compound  symmetry  case  experimental value  theory  remark  ΔHf [eV per atom]
Ag2SrGeSi  I4mm, No. 107  -  -  DFT-LDA  doubtful: it includes the strain energy of another functional's geometry  -0.4
Cu2YbSi2  I4/mmm, No. 139  -  -  r²SCAN  -  -0.5
β-tungsten disilicide  -  -  WSi2 (I4/mmm): formation enthalpy -22.168 kcal/mol (298 K)  MS0  -  -0.1
TaCaN2  R-3m, No. 166  -  formation enthalpy -643.7 kJ/mol (powder, high-temperature oxide melt drop solution calorimetry)  rev-vdW-DF2  doubtful: it includes the strain energy of another functional's geometry  -1.5
Ga5InFe2Sc8  I4/mmm, No. 139  -  -  r2SCAN+rVV10  -  -0.5
HfSeTe  Pm  sheet, 1 layer  -  r2SCAN+D3(BJ)  -  -1.2
PdPt3Ni4Ge2Ti2  I4mm, No. 107  -  -  optPBE-vdW  doubtful: it includes the strain energy of another functional's geometry  -0.4
Al2NiLu  Cmcm, No. 63  -  -  SevenNet-l3i5 (machine-learned potential)  -  -0.7
Zn8Hg2S2Te7Se  C2, No. 5  -  -  r²SCAN  -  -0.5
Sn3AsTe2  C2/m, No. 12  -  -  GAM  doubtful: it includes the strain energy of another functional's geometry  0.1
Cs2AgNbS4  Fddd  -  -  HSE  -  -1.2
WCa2O5  C2, No. 5  -  -  GGA-PBEsol  -  -2.8
Mg4SiGeSe8  F-43m, No. 216  -  -  HSE  -  -0.9
Rb3O4F  I4/mmm, No. 139  -  -  DFT-LDA  doubtful: it includes the strain energy of another functional's geometry  -1.4
AlMg5Ca6  Immm, No. 71  -  -  PET-MAD-S 1.6 (machine-learned potential)  -  -0.1
Sn2Ta  P6_422, No. 181  -  -  r2SCAN-L  doubtful: it includes the strain energy of another functional's geometry  0.2